Formula	Symmetry	System	Functional	Remark	Result	observed
Zr4BN3	Cmcm	(010) surface	r2SCAN	-	surface energy σ 1.47 J m⁻²	-
Y$_{15}$Ge$_{16}$VO$_{56}$	#8	-	r2SCAN	the magnetic order is undecided	magnetic moment per atom 0.02 μB per atom	-
Ba$_6$Ni$_5$O$_{15}$(01$\bar{1}$2) slab	#155	-	RPBE	-	hydrogen adsorption energy calculated with the RPBE functional -1.90 eV	-
1T-ZrS$_2$	-	-	r2SCAN+rVV10	-	E$_f$(V_S) at the surface 3.66 eV	-
γ-Ti3O5	C2/c	-	r2SCAN+rVV10	-	volume per atom 10.6 Å3/atom	volume 10.68 Å³/atom (300 K, diffraction)
La$_2$Pd$_3$Au$_4$	#63	-	r2SCAN	-	shear elastic modulus 34 GPa; Young's modulus 93 GPa	-
LiMg2Ag2	Cmcm	(130) surface	r2SCAN	-	workfunction 3.28 eV	-
wurtzite InAs	-	-	r2SCAN+rVV10	-	minimum anti-site pair energy 2.81 eV	-
MnP-type PdGe	Pnma	dilute Sb solute	r2SCAN	-	ΔH$_{sol}$(Sb on Ge site) 0.27 eV; heat of solution of antimony on the germanium sublattice at the solubility limit 0.42 eV; change in supercell volume on replacing one germanium atom with antimony 8.1 Å^3	-
K$_6$PtSb$_2$(0001) slab	#166	-	r2SCAN+rVV10	-	workfunction 1.72 eV	-
La$_4$Sb$_2$O(001) slab	#139	-	r2SCAN	on (001), next to La	adsorption energy ΔE$_{ads}$ of NH$_3$ dissociated into neighboring fragments, calculated with r2SCAN -1.01 eV	-
Hf7RuO16	P1	(010) surface	r2SCAN	may be polar	surface energy σ 1.37 J m⁻²	-
RuTaO$_4$	#12	-	r2SCAN	-	volume per atom 11.2 Å3/atom	-
UFeGa$_5$	#123	-	r2SCAN	-	volume per atom 17.6 Å3/atom	-
MgHg$_2$Cd$_2$Se$_5$	#5	-	r2SCAN+rVV10	-	calculated lowest direct bandgap 0.73 eV	-
Ta2MoTe6	C2/m	-	r2SCAN+D4	-	volume per atom 26.9 Å3/atom	-
Ni$_7$BeSi$_{16}$(311) slab	#225	no spin	r2SCAN	-	surface energy σ 1.35 J m⁻²	-
BaGa$_4$O$_7$(111) slab	#15	-	r2SCAN	perhaps lowered by a distortion	surface energy σ 1.06 J m⁻²	-
clinopyroxene ZnSiO3	C2/c	(100) surface	r2SCAN	-	surface energy σ 0.99 J m⁻²	-
LiTi3Rh4	R-3m	-	r2SCAN	-	E$_{form}$ -0.78 eV per atom	-
Ba2In2O5	Ima2	-	r2SCAN	-	E$_{form}$ -2.32 eV per atom	-
Cu$_3$SI	#4	-	DD-r2SCANH with spin-orbit coupling	-	calculated band gap E$_g$ 1.95 eV	-
Ca4Bi2O9	P-3c1	-	G0W0 with spin-orbit coupling	-	calculated band gap E$_g$ 3.62 eV	-
SrZnO2	P3121	(0001) surface	r2SCAN	-	surface energy σ 1.02 J m⁻²	-
NbW3	Fm-3m	-	r2SCAN	-	volume per atom 16.3 Å3/atom	-
Ti4Ta2Nb5	P-1	-	r2SCAN	-	E$_{form}$ 0.04 eV per atom	-
tetradymite (Bi$_2$Te$_2$S)	#166	-	r2SCAN, over all directions	-	average electron effective mass 0.12 m₀	-
KLiTiO$_3$	#63	-	r2SCAN	-	ρ$_{calc}$ 3.14 g cm⁻³; energy relative to competing phases 2 meV/atom; cohesive energy 5.37 eV per atom	-
MgHg$_4$Te$_5$	#82	-	r2SCAN+rVV10	-	ρ$_{calc}$ 7.06 g cm⁻³; energy relative to competing phases 10 meV/atom; cohesive energy 2.04 eV per atom	-
Sc$_8$Si$_7$O$_{24}$(AsO$_4$)	#8	-	r2SCAN0	-	calculated band gap E$_g$ 2.98 eV	-
Sr$_2$WO$_5$(001) slab	#62	-	r2SCAN+rVV10	the crystal distorts in a learned potential	depth of the valence band maximum below the vacuum level in semilocal DFT 4.39 eV; E$_{vac}$ − E$_{CBM}$ (semilocal DFT) 1.05 eV	-
BaMg$_2$Si$_2$O$_7$	#63	-	r2SCAN+U ΔSCF, scaled to measurement	-	estimated E$_{abs}$ (Ce³⁺, lowest 4f→5d) 4.36 eV	-